r²SCAN, at 300 K with vibrations predicts that LaBN2 (R-3m) has a phonon-corrected volume V at 300 K from the r2SCAN meta-GGA of 16.93 Å^3/atom. In experiments on LaBN2 (P-1), the volume is 12.64 Å³/atom (diffraction). PBE gives TlGeClF2 (P21/m) a mean atomic volume of 26 Å^3/atom. a learned potential, on a structure that the potential relaxed and DFT didn't predicts that TmNi2Pb (Fm-3m) has a mean atomic volume of the structure optimised with a machine-learned potential and not with DFT of 16.70 Å^3/atom, a MLFF formation energy E$_{form}$ of the MLFF-optimised structure without DFT re-optimisation of -0.351 eV per atom and a MLIP energy above competing phases (MLIP-relaxed structure, no DFT relaxation) of 57 meV per atom. r²SCAN+U predicts that trigonal Cr2 F15 Li9 (P$\bar{3}$) has a calculated direct gap E$_g$^dir of 4.26 eV. vdW-DF-cx gives tetragonal Bi4 Te1 Th1 (P4/nmm) a mean atomic volume of 32 Å^3/atom. r²SCAN with independent particles and HSE06's gap, where absorption reaches 1 per μm predicts that orthorhombic As2 Ba2 Hg1 (Pmmn) (gap: HSE06, wavelength: 1310, thickness: 500) has a threshold energy hν for an absorption coefficient of 1 per micron of 0.95 eV. r2SCAN gives CsZrO(BO3) (P-62m) a magnetic moment of 0.0 μ_B/atom. an independent-particle absorption spectrum (r²SCAN+rVV10, shifted to HSE06's gap) predicts that tetragonal Al1 Cl4 Li1 (I$\bar{4}$) (gap: HSE06, wavelength: 589, thickness: 500) has an Abbe number V$_d$ of 52.5. r²SCAN+rVV10 predicts that BaZnPo2 (I4/mcm) has a D$_{calc}$ of 7.71 g/cm3, an energy above the lowest-energy combination of other phases of 52 meV per atom and an energy of cohesion of 3.22 eV per atom. r2SCAN predicts that tetragonal Al1 O2 Rb1 (I$\bar{4}$2d) has a ΔE$_f$ of -2.8 eV per atom. r2SCAN gives Mg(OH)Cl (R3m) a mean atomic volume of 13 Å^3/atom. r2SCAN predicts that monoclinic Na1 O2 Pd1 Rb1 (P2$_1$/m) has a ΔE$_f$ of -1.1 eV per atom. r²SCAN+rVV10 gives rhombohedral NaY$_4$C$_2$H (R$\bar{3}$m) a calculated energy gap of 0.0 eV. DD-r²SCANH with spin-orbit coupling gives monoclinic Mg1 O4 Te1 (P2/c) a calculated energy gap of 5.3 eV. r2SCAN predicts that hexagonal Hf1 N6 (P6$_3$/m) has a lowest of the three principal plasma energies of 1.92 eV, an integrated solar absorptance A$_{sol}$ of an optically flat surface of 54 %, a localised surface plasmon Q factor (−ε$_1$/ε$_2$) for 800 nm light of 0.45, an optical reflectivity at a wavelength of 800 nm of 55 %, a light transmittance τ$_v$ of a layer of thickness 10 nm under daylight illumination of 51 % and a reflectance difference between polarizations at 800 nm of 8 points. r²SCAN+rVV10 predicts that Cu2ZrSI4 (I4/m) has a mean atomic volume of 29 Å^3/atom. r2SCAN gives trigonal Ba3 S2 Se1 (P$\bar{3}$m1) a D$_{calc}$ of 4.48 g/cm3, an energy above the lowest-energy combination of other phases of 4 meV per atom and an energy of cohesion of 4.84 eV per atom. r²SCAN+rVV10 predicts that PbFCl-type PbIF has a D$_{calc}$ of 7.43 g/cm3, an energy above the lowest-energy combination of other phases of -15 meV per atom and an energy of cohesion of 3.50 eV per atom. r2SCAN predicts that orthorhombic B1 H4 Li1 (P2$_1$2$_1$2$_1$) has a largest squared coupling factor of the longitudinal thickness mode of 0.0 %, a maximum longitudinal piezoelectric stress coefficient of 0.02 C/m², a maximum e$_{31}$,f of 0.05 C/m², a (e$_{31}$,f²/ε)_max of 0.0 GPa, a hydrostatic piezoelectric strain constant of 0.0 pC/N and a highest piezoelectric coupling k² for thickness-shear vibration of 0.1 %. DD-r²SCANH with spin-orbit coupling gives orthorhombic Ca1 O3 Sn1 (Pnma) a calculated energy gap of 5.4 eV. Experimentally, Ca1 O3 Sn1 (Pnma) has an optical gap of 4.44 eV (perovskite). r2SCAN predicts that 3R-AgScO$_2$ has a m$_h$* along the heaviest direction of 1.30 m_e, an energy separation between the highest and second-highest valence bands at the VBM k-point of 1.11 eV, a minimum energy separation to the next conduction band for states near the CBM of 2.04 eV, a minimum splitting between the top two valence bands near the VBM of 1.01 eV, an absolute CBM offset between spin channels of 0.00 eV and an absolute VBM offset between spin channels of 0.00 eV. r2SCAN gives trigonal Nb1 Se1 Te1 (P3m1) an average interband ε$_2$ from 800 to 2500 nm of 18.7, a mean absorption cross section per unit volume of a small sphere in water at wavelengths from 700 to 1350 nm of 6.6 μm² per μm³ and a mean absorption cross section per unit volume of a small sphere in water at wavelengths from 400 to 700 nm of 16.4 μm² per μm³. r2SCAN gives rhombohedral H2 Pa1 (R$\bar{3}$m) a shear modulus G of 8.7 GPa and an elastic modulus (E) of 25.4 GPa. G₀W₀@r²SCAN predicts that matlockite-type BaBrF (P4/nmm) has a lowest direct r2SCAN+G0W0 bandgap of 7.78 eV and an E$_g$,dir − E$_g$ (G0W0 on r2SCAN) of 0.00 eV. In the lab, it shows a band gap of 8.3 eV (excitation spectrum threshold). r2SCAN predicts that monoclinic O3 Te1 Tl2 (Cm) has a ΔE$_f$ of -0.9 eV per atom. r2SCAN predicts that tetragonal Hg2 K1 Sm2 Tl1 (P4/mmm) has an energy above the lowest-energy combination of other phases of 22 meV per atom and a density of states at the Fermi level of 0.60 per eV per atom. r2SCAN predicts that trigonal La2 Mg1 (P$\bar{3}$m1) has a magnetic moment of 0.0 μ_B/atom. r²SCAN+D4 gives monoclinic As1 I1 Se1 (P2$_1$/c) a D$_{calc}$ of 5.03 g/cm3 and an energy above the lowest-energy combination of other phases of -17 meV per atom. r2SCAN gives monoclinic Fe1 P8 Ru1 (C2) a mean atomic volume of 15 Å^3/atom. PBEsol predicts that tetragonal B1 C3 Ce3 (P4/mmm) has a temperature coefficient of resistivity (TCR) due to electron-phonon scattering at 300 K of 0.43 % per K. r²SCAN+rVV10 predicts that hexagonal As1 K1 Sn1 (P6$_3$mc) has a calculated energy gap of 0.9 eV. In experiments on As1 K1 Sn1 (P63mc), the optical gap is 0.65 eV (from a Tauc plot for an indirect gap, at an unstated temperature, by diffuse reflectance). r2SCAN predicts that CaF2 (Pnma) has a harmonic ρc_v(298 K) from r2SCAN of 2.94 MJ/(m³·K).